Calculated properties

Calculations on the TiPd3Zn2(110) surface (#123) (film 8.1 angstroms in thickness) with PBEsol yield a D(E) averaged from about 0.2 eV below to about 0.2 eV above E_F of 0.775 states/eV per atom and a highest spin moment of any atom of 0.000 Bohr magnetons. Calculations on the La2Rh2Ga(110) surface (#64) (film 5.1 angstroms in thickness) with HSE06 yield a workfunction of 3.12 eV. Calculations on a slab cut parallel to the (100) plane of Y8Ti (~10 Å slab cut parallel to the {110} planes of the cubic parent structure) with LDA yield a workfunction of 3.17 eV. Calculations on a neutral Pd-on-Ge antisite defect (4-fold site) in Ba2Pd4AuGe3 (#115) (30 atoms/cell) with LDA yield a D(E) averaged from about 0.4 eV below to about 0.4 eV above E_F of 0.507 states/eV per atom. Calculations on a neutral vacancy on the Co sublattice (next to 11 Co and 1 Ni) in Co8Ni (#139) (27-atom simulation cell, Ni-rich chemical potentials) with HSE06 (remark: doubtful: it includes the strain energy of another functional's geometry) yield a formation energy of 1.26 eV. Calculations on a neutral vacancy on the S sublattice in Y6As3TeS2 (#12) (36 atoms/cell) with LDA yield a D(E) averaged from about 0.4 eV below to about 0.4 eV above E_F of 0.357 states/eV per atom. With r2SCAN, we obtain for the CsLiCdTe2(100) surface (#119) (film 6.9 angstroms in thickness) a specific surface energy of 0.42 J/m². Calculations on Se substituting for Te (site 4 of 4) in HgZn3Te4 (P1) (1 in 16) with PBEsol yield a ΔE_sub of -0.26 eV. Calculations on the MoCo8(101) surface (#139) (film 12.7 angstroms in thickness) with PBEsol (remark: doubtful) yield a D(E) averaged from about 0.2 eV below to about 0.2 eV above E_F of 1.303 states/eV per atom, a near-E_F spin polarization of -52.32 % and a highest spin moment of any atom of 1.647 Bohr magnetons. Calculations on 1T-TiSe2 (P-3m1) with rVV10 yield a D(E) averaged from about 0.4 eV below to about 0.4 eV above E_F of 0.386 states/eV per atom. Calculations on Y3AsSb2 (#69) with CHGNet 0.3.0 (machine-learned potential) yield an elastic stiffness coefficient c44 of 4.92 GPa, an isotropic Poisson ratio (VRH) of 0.413, a polycrystalline longitudinal sound velocity of 3.395 km s⁻¹, a polycrystalline transverse sound velocity of 1.309 km s⁻¹ and a Debye temperature from elastic constants of 145.0 K. With mBEEF, we obtain for Ti4RuFe3 (#123) (remark: doubtful: it includes the strain energy of another functional's geometry) a formation energy of -0.52 eV atom⁻¹. Calculations on Sc2RuPd (#123) with OFR2 yield a D(E) averaged from about 0.2 eV below to about 0.2 eV above E_F of 0.296 states/eV per atom and an average Fermi velocity of 5.131 10⁵ m/s. With HSE06, we obtain for CaRuO3 (#62) a D(E) averaged from about 0.4 eV below to about 0.4 eV above E_F of 0.121 states/eV per atom, a near-E_F spin polarization of -98.47 % and a highest spin moment of any atom of 1.319 Bohr magnetons. With PBEsol, we obtain for Ag4CoIr3Te8 (#166) (remark: doubtful: the cell and its end members may not have kept one structure) an AgIrTe2–AgCoTe2 mixing energy (R-3m endmembers as reference) of 11.60 meV atom⁻¹. With PBEsol, we obtain for the zircon-type TmVO4(100) surface (film 3.5 angstroms in thickness) a CBM depth below vacuum of 6.34 eV. Calculations on P substituting for S (site 3 of 4) in Hf3NbS8 (P-3m1) (1 in 24) with vdW-DF3-opt2 (remark: doubtful: it includes the strain energy of another functional's geometry) yield a ΔE_sub of 2.80 eV. With PBEsol, we obtain for Sc4AgCu2Zn (R-3m) a D(E) averaged from about 0.4 eV below to about 0.4 eV above E_F of 0.894 states/eV per atom. Calculations on the (010) surface of Cd2HgSeTe2 (Cmc21) (7.8 Å film) with HSE12 yield a calculated direct gap E_g,dir of 2.154 eV. Calculations on Ca4Ag4Te4I3Cl (#8) with SevenNet-l3i5+D3(BJ) (machine-learned potential) yield a highest Γ-point phonon frequency of the simulation cell of 200.2 cm^-1. With r2SCAN, we obtain for the (110) surface of beta-PtO2 (Pnnm) (12.7 Å film) a specific surface energy of 1.48 J/m². Calculations on Y substituting for Nb in AlB2-type NbB2 (P6/mmm) (1 in 8) with HSE06 (remark: doubtful: it includes the strain energy of another functional's geometry) yield a ΔE_sub of 0.28 eV. Calculations on InGa2TeSe2 (#8) with MACE-MPA-0+D3(BJ) (machine-learned potential) yield a formation energy of -0.47 eV atom⁻¹. Calculations on CaFeTeO6 (#149) with r2SCAN yield a lattice parameter along the a axis of 5.095 Å and a length of lattice vector c of 5.040 Å. Calculations on the (0001) surface of C40 TaGe2 (P6422) (11.2 Å film) with PBEsol yield a D(E) averaged from about 0.2 eV below to about 0.2 eV above E_F of 0.662 states/eV per atom. When LaAs (Fm-3m) is measured, the volume is 28.72 Å³/atom (diffraction). Calculations on B1 LaAs with r2SCAN yield a mean atomic volume of 29.8 Å^3/atom. Calculations on the K2CdSnS4(100) surface (#5) (film 14.2 angstroms in thickness) with PBEsol yield a CBM depth below vacuum of 3.89 eV. Calculations on Hf2Zn2Ga (#127) with PBEsol yield a mean atomic volume of 17.1 Å^3/atom. In the lab, MgTiO3 (R-3) shows a volume of 10.26 Å³/atom (diffraction). Calculations on geikielite (MgTiO3) with vdW-DF3-opt1 yield a mean atomic volume of 10.2 Å^3/atom. With PBEsol, we obtain for the Zr2Ta3Si4(010) surface (#14) (film 3.4 angstroms in thickness) a D(E) averaged from about 0.2 eV below to about 0.2 eV above E_F of 0.784 states/eV per atom. With MACE-MPA-0+D3(BJ) (machine-learned potential), we obtain for BiSb5Se6Te3 (#8) a formation energy of -0.25 eV atom⁻¹. Calculations on MgGa2 (#139) with r2SCAN yield a D(E) averaged from about 0.4 eV below to about 0.4 eV above E_F of 0.366 states/eV per atom.